Simulation summary

* LiPbP<sub>3</sub>O<sub>9</sub> (P-1, No. 2): HSE06 volume per atom 13.1 Å³ per atom; vs measured: volume 12.63 Å³/atom (diffraction)
* Ni<sub>6</sub>Sn<sub>2</sub>GeSi (P-6m2, No. 187), (0001) surface: RPBE chlorine adsorption energy calculated with the RPBE functional -0.89 eV, ΔE_OH* (RPBE) 0.23 eV, Cl adsorption energy minus OH adsorption energy (RPBE) -1.13 eV